First-principles data

r2SCAN+rVV10 predicts that CuMnOF2 (P-1) has a maximum atomic magnetic moment μ_max of 3.93 Bohr magnetons, a Js of 0.80 T and an E(lowest non-FM order) − E(FM) of 4 meV per magnetic atom.

PBE gives W2Fe3Ni (P63/mmc) a cell volume per atom of 12 A^3/atom.

r2SCAN gives orthorhombic K2PdSb2 (Cmcm, no. 63) (NSP calculation) a volumetric mass density of 4.30 g/cm³ and a cohesion energy of 2.77 eV/atom.

r2SCAN+rVV10 gives tetragonal Ba3V2O5I2 (I4/mmm, no. 139) a formation enthalpy of -2.6 eV/atom.

an optimally tuned hybrid (PBE-based, with a spin-orbit correction) gives KAu3S2 (P-3m1) a calculated optimally tuned hybrid-functional separation between the lowest direct gap and the fundamental gap of 0.50 eV.

r2SCAN gives hexagonal BaCdSn (P63/mmc, no. 194) a formation enthalpy of -0.7 eV/atom.

a learned potential, on a structure that the potential relaxed and DFT didn't predicts that monoclinic Rb4LiFe2O8 (Cm, no. 8) has a MLIP-relaxed volume (no DFT relaxation) of 17.26 A^3/atom, an E_f (MLIP energy and geometry, not DFT-relaxed) of -1.545 eV/atom and a MLIP energy above competing phases (MLIP-relaxed structure, no DFT relaxation) of 32 meV atom⁻¹.

HSE06 gives tetragonal Hf3GeO8 (I-42m, no. 121) a calculated VBM–CBM gap of 6.4 eV.

r2SCAN+rVV10 predicts that tetragonal K2NiI2Br2 (I4/mmm, no. 139) has a formation enthalpy of -1.2 eV/atom.

diffusion Monte Carlo on cohesion (with LDA's fixed nodes) gives rhombohedral NaMgSCl7 (R3, no. 146) a DMC atomization energy per atom of 2.57 eV/atom.

PBE gives orthorhombic SrAuGe (Imm2, no. 44) a cell volume per atom of 24 A^3/atom.

r2SCAN+rVV10 gives spinel CdCr2O4 (Fd-3m, no. 227) a calculated smallest valence-to-conduction band separation at the same k-point of 2.31 eV.

PBEsol, harmonic predicts that hexagonal KNa2Be3Sb3 (P-62m, no. 189) (element: Na) has a DFT-PBEsol per-axis ⟨u²⟩^(1/2) of Na at T = 298 K of 0.182 Å.

As measured, SrFeO3 (Pm-3m) has a saturation moment per atom of 0.7 μB (in a saturating field, 4 K, pulsed-field magnetization along [111]). As measured, SrFeO3 (cubic perovskite, Pm-3m) has an ordered moment of 2.7 μB (for Fe, spiral order, near-stoichiometric oxygen). r2SCAN+U gives monoclinic SrFeO3 (C2/m, no. 12) a maximum atomic magnetic moment μ_max of 3.74 Bohr magnetons, a Js of 0.00 T and an E(lowest non-FM order) − E(FM) of -23 meV per magnetic atom.

r2SCAN+rVV10 gives tetragonal SnReF8 (P4/mmm, no. 123) a cell volume per atom of 12 A^3/atom.

PBEsol gives Cs2Mo3AsS2 (Amm2) a cell volume per atom of 26 A^3/atom.